DFT results

Task: estimate the DFT-PBE result for YSc3GaN5 in R3m.
Answer: K0 187 GPa

Q: What does MACE-MPA-0 (machine-learned potential) give for tetragonal KO₂V in P4/mmm?
A: The K0 is 112 GPa.

Task: estimate the GFN1-xTB (tight binding) result for orthorhombic PbSi₅Sn₂ in Cmm2.
Answer: K0 69 GPa

Q: What does DFT-PBEsol give for hexagonal Al₃C₄Ti₂ in P6₃/mmc?
A: The K0 is 203 GPa.

In the lab, GaSb (F-43m) shows a bulk modulus of 57.92 GPa.
Q: What does DFT-r2SCAN give for zinc-blende GaSb?
A: The K0 is 54 GPa.

Experiment gives HfC (Fm-3m) a bulk modulus of 241 GPa (298 K).
Task: estimate the DFT-PBE result for rock-salt HfC in Fm-3m.
Answer: K0 241 GPa

Task: estimate the Stillinger-Weber (force field) result for CdHg4S5 in R3m.
Answer: K0 67 GPa

Measurements on NNb (Fm-3m) find a bulk modulus of 292 GPa (single crystal, from measured single-crystal elastic constants).
Task: estimate the DFT-PBEsol result for cubic NNb in Fm3̄m.
Answer: K0 336 GPa